- ZnSiO3 (Imm2): DFT-r2SCAN volume per atom 8.7 Å³ per atom; vs expt.: ZnSiO3 (C2/c): volume = 11.05 Å³/atom (diffraction)
- BaCaZr2O6 (Fm-3m): DFT-PBEsol ΔE_f -3.31 eV per atom
- monoclinic ordered WSe0.5Te1.5 (No. 6), under uniaxial strain of -1.5% in the [010] direction: r2SCAN+D3(BJ) volume per atom 24.8 Å³ per atom
- tetragonal BaTiO3 (P4mm), -3.6% biaxial strain in the (001) plane: PET-MAD-S 1.6 (machine-learned potential) volume per atom 13.0 Å³ per atom; vs expt.: unstrained BaTiO3 (P4mm): volume = 12.85 Å³/atom (diffraction)
- tetragonal Sr2TiSnO6 (No. 123), strained +2.25% in shear between [110] and [001]: DFT-PBEsol electron effective mass m* 0.40 m_0
- orthorhombic RhCu (No. 51), under uniaxial strain of +2.4% in the [010] direction: DFT-PBE volume per atom 13.3 Å³ per atom
- orthorhombic PtPdSi2 (No. 31), uniaxial strain ∥ [010]: +3%, transverse dimensions constant: DFT-r2SCAN average nearest-neighbor distance 2.441 Å, min. Si–1NN distance 2.433 Å, distance from silicon to the furthest atom in its first coordination sphere 2.888 Å
- orthorhombic Bi4O4TeSe (No. 65), under uniaxial strain of -1% in the [010] direction: DFT-PBEsol volume per atom 19.0 Å³ per atom
- rhombohedral TiNbH4 (No. 166): PET-OMat-S (machine-learned potential) (remark: without LO-TO splitting) ω_max(Γ) 1327 cm^-1
- K3Cl2Br (Immm): SCAN (remark: doubtful: it includes the strain energy of another functional's geometry) ΔE_f -2.18 eV per atom
- rutile TiO2: GW (G0W0@PBE) calculated minimum direct band gap 3.041 eV; vs expt.: smallest direct gap = 3.2 eV (rutile)
- monoclinic CoCuAl5 (No. 8): DFT-PBEsol ΔE_f -0.21 eV per atom
- InLi3H8N4 (I-4): DFT-PBEsol theoretical density 2.055 g/cc, average nearest-neighbor distance 1.332 Å, cell parameter a 4.998 Å, unit-cell parameter c 12.92 Å, mean distance d_avg of the 14 nearest atoms from the In site 2.873 Å
- cubic CsRbPtI6 (No. 216), ε_biax = -2.4% in the (111) plane: AM05 (remark: doubtful: the gap is so narrow that the bands may be inverted) electron effective mass m* 0.34 m_0
- tetragonal Pb2FeN2 (No. 139): r2SCAN+rVV10 calculated electronic band gap 0.00 eV
- zinc-blende ZnS (No. 216): DFT-PBEsol (remark: without LO-TO splitting) ω_max(Γ) 280 cm^-1; vs expt.: highest zone-centre phonon = 277 cm⁻¹ (Raman scattering at room temperature)